Computed values

crystal  symmetry  system  theory  ionization potential (IP) [eV]  measured
Bi₄BrCl₃O₄  Amm2  sheet, 1 layer  PBE+D3(BJ)  7.35  -
Hg₂MgSTe₂  Imm2  (100) facet, 8.9 Å film  DFT (PBE)  5.27  -
C₂FSc₃  P-3m1  (11-20) facet, 8.3 Å film  rSCAN  3.48  -
sodium tetrachlorobismuthate  -  sheet  HSE06@PBE  8.16  -
2H-elemental silicon  -  (11-20) facet, 5.7 Å film, hydrogen-capped  HSE06@PBE  5.63  -
titanium(IV) oxide  Pnma  (001) facet, 4.5 Å film  optB88-vdW  6.37  TiO2 (P42/mnm): ionisation energy = 7.36 eV (single crystal, (001) face, photoelectron spectroscopy)
SSeSn  C2/m  sheet, 2 layers  rev-vdW-DF2  6.25  -
ordered Cd₀.₂Zn₀.₈Se  R3m  (11-20) facet, 8.1 Å film  DFT (PBE)  5.61  -
ordered ZnSe₀.₅Te₀.₅  P3m1  (11-20) facet, 10.3 Å film  DFT (PBE)  5.33  -
rock-salt ScN  Fm-3m  (001) surface, 11.3 Å film  DFT (r2SCAN)  3.67  -
Ga₂GeO₇Si  Cm  (010) facet, 12.4 Å film  DFT (PBE)  7.47  -
BiCuS₂  Pnma  (100) facet, 12.3 Å film  DFT (PBEsol)  4.54  -